Within r²SCAN+rVV10 shifted to the HSE06 gap, tetragonal AlAsS4 (space group I-4) is found to have a refractive index at 589 nm (across c) of 2.47 and a refractive index at 589 nm (along c) of 2.41.
Within r²SCAN, tetragonal Ca5Ag2In (space group I4/mcm) is found to have a bulk modulus of 32 GPa.
monoclinic CsGdP4O12 (space group P21/c) was studied in r²SCAN, where its mean Bader basin volume (Cs) equals 35.0 Å³, its mean Bader basin volume (Gd) equals 14.0 Å³, its mean Bader basin volume (P) equals 2.9 Å³ and its mean Bader basin volume (O) equals 15.6 Å³.
Measurements on NH4CN7 (P21) find a volume of 10.18 Å³/atom (200 K, diffraction). monoclinic NH4CN7 (space group P21) was studied in r²SCAN+rVV10, where its volume equals 9.5 Å³ per atom.
Within HSE06, tetragonal MgMn2S4 (space group I41/amd) is found to have a calculated least direct gap of 1.04 eV.
Within r²SCAN+rVV10, cubic Ba4HfP4 (space group P-43n) is found to have a calculated band gap of 1.41 eV.
Within r²SCAN+rVV10, monoclinic Cs2Tl3InBr6 (space group C2/m) is found to have an electron density of states mass of 1.4 m_e, an effective density of conduction states at 300 K of 4.1e+19 per cm³, a distance to the next conduction band of 0.45 eV, a hole mass of 0.84 m_e, a hole density of states mass of 1.9 m_e and an effective density of valence states at 300 K of 6.5e+19 per cm³.
Within r²SCAN + spin-orbit coupling, orthorhombic Ba4GdSbO8 (space group Cmmm) is found to have a spin magnetisation of 0.34 T.
triclinic C14H34B18CoOS4 (space group P1) was studied in r²SCAN+rVV10, where its elastic constant (C24) equals 0.2 GPa, its elastic constant (C25) equals 0.5 GPa, its elastic constant (C26) equals -1.1 GPa, its elastic constant (C34) equals -2.9 GPa, its elastic constant (C35) equals -0.3 GPa and its elastic constant (C36) equals -0.5 GPa.
La2YMg (space group I4/mmm) was studied in r²SCAN (remark: metallic, and in good metals electrons carry most of the heat), where its bulk over shear modulus equals 1.43, its longitudinal sound speed equals 3.52 km/s, its transverse sound speed equals 2.12 km/s, its mean sound speed equals 2.34 km/s, its Debye temperature equals 216 K and its minimum lattice thermal conductivity equals 0.41 W/(m K).
Within HSE06, orthorhombic Cs2RbSnSb2 (space group Ibam) is found to have a calculated band gap with spin-orbit coupling of 0.00 eV.
Within HSE06, trigonal KAu3Te2 (space group P-3m1) is found to have a calculated least direct gap of 1.96 eV, a calculated band gap with spin-orbit coupling of 0.92 eV and a calculated least direct gap with spin-orbit coupling of 1.71 eV.